First-principles data

We ran r2SCAN with HSE06 band edges on interstitial Zr in BaZrO3 (space group R-3c) and found that its transition level below conduction band (+1/0) is 0.65 eV.
We ran r2SCAN + spin-orbit coupling on O3TaZn (space group P-1, triclinic) and found that its undoped Seebeck coefficient (900 K) is -344 μV/K.
When P3121 GeO2(10-11) on Pnma GeSe(100) is calculated with r2SCAN+rVV10, the work of separation is 0.42 J/m².
When a neutral vacant bismuth site in Bi2Ca3Te6 (space group R-3m, rhombohedral) (in the bismuth-rich limit) is calculated with r2SCAN+rVV10, the unrelaxed formation energy is 2.80 eV.
We ran r2SCAN + spin-orbit coupling on MnNa2O4Tl (space group P2/m, monoclinic) and found that its orbital moments (spins along [0.97 0 1], Mn) is -0.019 μB and its orbital moments (spins along b, Mn) is -0.016 μB.
When Co10CrMn4Si5 (space group R-3m, rhombohedral) is calculated with r2SCAN + spin-orbit coupling, the orbital moments (spins along c, Cr) is -0.007 μB and the orbital moments (spins along a, Cr) is -0.006 μB.
When NiPd2 (space group Immm, orthorhombic) is calculated with r²SCAN, the spin polarisation at Fermi level is -68 %.
When AgF11Pd2 (space group Ibam, orthorhombic) is calculated with r2SCAN+rVV10 shifted to the HSE06 gap, the refractive index at 589 nm is 1.33.
When Au2PtSb2Sn2 (space group C2/m, monoclinic) is calculated with r²SCAN, the field gradient Vzz (Pt) is -1.50 ×10²¹ V/m², the field gradient's asymmetry (Pt) is 0.14, the field gradient Vzz (Au) is 5.50 ×10²¹ V/m², the field gradient's asymmetry (Au) is 0.42, the quadrupole coupling size (Au) is 72.7 MHz and the highest NQR line (Au) is 37.4 MHz.
We ran G0W0@r2SCAN on CuRbSe3Zr (space group Cmcm, orthorhombic) (after r2SCAN+rVV10 structural relaxation) and found that its calculated least direct gap is 1.16 eV. As measured, CuRbSe3Zr (Cmcm) has a band gap of 0.95 eV (diffuse reflectance).
When HfMoZr (space group I4mm, tetragonal) is calculated with r²SCAN, the field gradient Vzz (Hf) is 6.36 ×10²¹ V/m², the quadrupole coupling size (Hf) is 518 MHz, the highest NQR line (Hf) is 111 MHz, the field gradient Vzz (Zr) is -1.30 ×10²¹ V/m², the quadrupole coupling size (Zr) is 5.54 MHz and the highest NQR line (Zr) is 1.66 MHz.
We ran HSE06 on Cs6I5 (space group C2/m, monoclinic) and found that its calculated band gap is 0.58 eV.
When the 193Ir Mössbauer spectrum of Pr2Ir2O7 (space group Fd-3m) is calculated with r²SCAN, the quadrupole splitting (Ir) is -1.85 mm/s, the field gradient Vzz (Ir) is -12.0 ×10²¹ V/m² and the field gradient's asymmetry (Ir) is 0.09.
When CuNi2O4 (space group Fd-3m) is calculated with r2SCAN+U, the permittivity at 633 nm (ε1) is -1.7.
When Tc5Si3 (space group I4/mcm) is calculated with r²SCAN, the least unscreened plasma energy over polarisations is 2.51 eV, the lowest plasmon is 23.67 eV and the width of hyperbolic range is 0.00 eV.
When Au2Ba (space group I4_1/amd, tetragonal) is calculated with r²SCAN, the quadrupole coupling size (Au) is 432 MHz and the highest NQR line (Au) is 222 MHz.
When IrK3Na2O6 (space group C2/m, monoclinic) is calculated with r²SCAN, the states at Fermi level with spin-orbit coupling is 0.27 per eV per atom.
We ran r²SCAN on IrNi (space group R-3m, rhombohedral) and found that its field gradient Vzz (Ir) is 5.61 ×10²¹ V/m² and its field gradient's asymmetry (Ir) is 0.00.
We ran r2SCAN shifted to the HSE06 gap on Ag2Ca2F7 (space group C2/m, monoclinic) and found that its direct absorption at 589 nm is 17 per μm and its efficiency of an ideal solar cell 0.5 μm thick by direct absorption is 20.7 %.
When CsHgPuS3 (space group Cmcm, orthorhombic) is calculated with r2SCAN+rVV10, the field gradient Vzz (Hg) is -26.1 ×10²¹ V/m² and the field gradient's asymmetry (Hg) is 0.14.
We ran r²SCAN on BaPt4Sn4 (space group P4_2/n, tetragonal) and found that its field gradient Vzz (Pt) is -21.6 ×10²¹ V/m² and its field gradient's asymmetry (Pt) is 0.69.
When Li4NpPa3Se8 (space group R-3m, rhombohedral) is calculated with r²SCAN, the mean Bader charge (Li) is 0.91 e, the mean Bader charge (Pa) is 1.84 e, the mean Bader charge (Np) is 1.67 e and the mean Bader charge (Se) is -1.35 e.
We ran r²SCAN on CaIrN (space group P4_2/mmc, tetragonal) and found that its field gradient Vzz (Ir) is -57.5 ×10²¹ V/m² and its field gradient's asymmetry (Ir) is 0.10.
When BeK2Se4V (space group Fddd, orthorhombic) is calculated with r2SCAN + spin-orbit coupling, the magnetic anisotropy constant is 0.061 MJ/m³ and the magnetic anisotropy energy is 0.081 meV per magnetic atom.
We ran r2SCAN + spin-orbit coupling on FeCo4 (space group R-3m) and found that its magnetic anisotropy constant is -0.40 MJ/m³ and its magnetic anisotropy energy is -0.028 meV per magnetic atom.
When CaBi2PdO6 (space group R3) is calculated with r²SCAN, the rms displacement at 298 K (O, c) is 0.101 Å and the rms displacement at 298 K (O, perpendicular to c) is 0.101 Å.
We ran r2SCAN+rVV10 on Ba6NRh (space group C2/m, monoclinic) and found that its states at the Fermi level is 0.54 per eV per atom.
When Ba4GeIn (space group P-1, triclinic) is calculated with r²SCAN, the quadrupole coupling size (Ge) is 55.3 MHz and the highest NQR line (Ge) is 9.15 MHz.
We ran r2SCAN + spin-orbit coupling on CrRh6Zn (space group P4/mmm, tetragonal) and found that its orbital moments (spins along c, Cr) is 0.020 μB and its orbital moments (spins along a, Cr) is 0.017 μB.
When Sn on Zn's site in LiNbO3-type ZnSnO3 (space group R3c) (in the growth that favours it most) is calculated with r2SCAN with HSE06 band edges (remark: further charges may be stable), the formation energy with Fermi level at valence band top (charge 0) is 0.79 eV.
We ran r2SCAN + spin-orbit coupling on Fe8GaGe2 (space group Immm, orthorhombic) and found that its magnetic anisotropy constant is 0.072 MJ/m³, its magnetic anisotropy energy is 0.0079 meV per magnetic atom, its magnetic anisotropy field is 0.11 T, its magnetic hardness parameter is 0.18 and its bound on the energy product is 134 kJ/m³.
We ran r2SCAN+rVV10 with HSE06 band edges on monolayer Bi2Te3/Au (100) (remark: this method failed a lab check: a barrier's change between two contacts, against spectra) and found that its electron barrier is -0.728 eV and its hole barrier is 1.166 eV.